DFT results

cubic Zn$_4$RuLa (#216) was studied in HSE06, where its enthalpy of formation equals -0.21 eV/atom.
Within HSE06, beta-strontium disilicide is found to have an enthalpy of formation of -0.34 eV/atom. Experimentally, it has a formation enthalpy of -120.9 kJ/mol (298 K, Knudsen effusion mass spectrometry and weight loss).
Within PET-OMat-S (machine-learned potential), Hg5S2Te3 (I-4m2) is found to have a minimum optical phonon frequency ω$_{min}$ at the Γ point (imaginary modes negative) of 13.96 cm⁻¹.
Within HSE06, BaSrHg2Sb2 (P-3m1) (at 4 GPa) is found to have a density of states N(E) averaged over approximately E$_F$ ± 0.2 eV of 0.256 states/eV per atom.
Within LDA, triclinic C$_{56}$H$_{62}$Ge$_2$ (#2) is found to have a hole effective mass (harmonic mean over directions) of 0.851 m_0.
Within GGA-PBEsol, triclinic BiAgS (#1) (remark: without LO-TO splitting) is found to have a top zone-centre optical mode of 261 cm⁻¹.
B11 AgTi was studied in PET-MAD-S 1.6 (machine-learned potential), where its polycrystalline shear modulus in the Voigt-Reuss-Hill approximation equals 37.78 GPa, its E$_{VRH}$ equals 101.6 GPa, its stiffness matrix element C11 equals 173.2 GPa, its stiffness matrix element C12 equals 52.68 GPa, its stiffness matrix element C13 equals 102.1 GPa and its stiffness matrix element C33 equals 121.5 GPa.
Within GGA-PBEsol, CsS3F (R3m) is found to have an effective mass of electrons of 4.10 m_0.
trigonal boron monoselenide (BSe) (#164) was studied in r²SCAN+D3(BJ), where its lattice parameter along the a axis equals 3.252 Å, its c-axis length equals 7.153 Å, its mass density equals 4.552 g/cm3 and its avg. NN distance r$_{NN}$ equals 1.885 Å.
Within GGA-PBEsol, tetragonal AgHfSi$_2$ (#129) (remark: without LO-TO splitting) is found to have a top zone-centre optical mode of 312 cm⁻¹.
Na2ZnBr4 (Cmmm) (-1% biaxial strain in the (001) plane) was studied in r²SCAN (remark: doubtful), where its hole effective mass (harmonic mean over directions) equals 3.309 m_0.
Within optB88-vdW, tetragonal WO3 (P4/ncc) (remark: doubtful: the cell's symmetry or starting geometry may have kept it from a lower structure) is found to have a theoretical E$_g$^dir of 0.493 eV. Measurements on WO3 (P21/c) find a smallest direct gap of 3.5 eV (direct optical gap, photoelectrochemical).